DFT results

Al4 As3 Ga1 Sb2 [No. 160] by evGW@r²SCAN → calculated smallest direct gap 1.181 eV
Al4 As4 In1 Sb1 [No. 44], (001) plane strained biaxially by +1.5% by HSE06 hybrid DFT → calculated smallest direct gap 1.620 eV
Cs1 H2 Na1 Pd1 [No. 160] by HSE06 hybrid DFT → calculated smallest direct gap 2.528 eV
Ac1 O6 Sc1 Te1 [No. 149], -2% [0001] uniaxial strain by HSE06 hybrid DFT → calculated smallest direct gap 4.862 eV, energy relative to the unstrained cell 2.190 meV/atom, uniaxial stress, positive in tension -2.364 GPa
Li1 O2 V1 [No. 194] by HSE06 hybrid DFT → calculated smallest direct gap 2.064 eV
SrTe (strontium monotelluride) [No. 194] by AM05 → calculated smallest direct gap 2.076 eV; vs lab value: SrTe (Fm-3m): smallest direct gap 3.6 eV (optical spectroscopy)
RbNbO₃ (rubidium niobate) [No. 160], with the lattice vectors of KNbO₃ by r²SCAN0 → calculated smallest direct gap 5.538 eV
thortveitite (scandium pyrosilicate) [No. 12], (100) plane strained biaxially by -3% by r2SCAN meta-GGA → calculated smallest direct gap 5.360 eV
scheelite lutetium vanadate by HSE06 hybrid DFT → calculated smallest direct gap 4.177 eV; vs lab value: LuVO4 (I41/amd): band gap 3.8 eV (single crystal)
tetragonal silicon(IV) sulfide [No. 122], -0.5% [100] uniaxial strain by GLLB-SC → calculated smallest direct gap 5.394 eV
Ag1 C1 N1 S1 [No. 160], +1% [11̄00] uniaxial strain by DSH → calculated smallest direct gap 5.284 eV
Fe4 Hf1 Si3 [No. 123] by HSE06 hybrid DFT (remark: doubtful) → calculated smallest direct gap 0.801 eV
Ba1 Ca2 O2 Sr1 Te2 [No. 156] by GGA-PBEsol → calculated smallest direct gap 1.769 eV
Ba1 Ca1 Se4 Sr2 [No. 65] by HSE06 hybrid DFT → calculated smallest direct gap 2.917 eV
Cd2 Mg1 O6 W1 [No. 146], +3% [0001]/[112̄0] shear strain by HSE06 hybrid DFT → calculated smallest direct gap 4.064 eV
K2AlH5 [P4/mmm] by HSE06 hybrid DFT → calculated smallest direct gap 3.705 eV
Cs1 In1 S2 [No. 166] by GGA-PBEsol → calculated smallest direct gap 1.957 eV
NaLiS [P4/nmm] by B3PW91 → calculated smallest direct gap 4.622 eV
Cu2 Na1 Se2 Tl1 [No. 164] by B3PW91 → calculated smallest direct gap 1.434 eV
Zn2GeO4 [I-42m], on the lattice of Zn2SiO4 by HSE06 hybrid DFT → calculated smallest direct gap 4.082 eV; vs lab value: unstrained Zn2GeO4 (R-3): band gap 4.68 eV
CaSnSe2 [R-3m] by HSE06 hybrid DFT → calculated smallest direct gap 1.431 eV
Al4 As2 N1 Sb1 [No. 82], with the lattice vectors of Ga₄NAs₂Sb by vdW-DF-cx (remark: doubtful: the gap is so narrow that the bands may be crossed or inverted) → calculated smallest direct gap 0.166 eV
In1 O4 Sc1 Zn1 [No. 160], with the lattice vectors of InGaZnO₄ by LMBJ → calculated smallest direct gap 3.757 eV
double perovskite tricalcium tungstate, +0.75% [100]/[010] shear strain by HSE06 hybrid DFT → calculated smallest direct gap 4.905 eV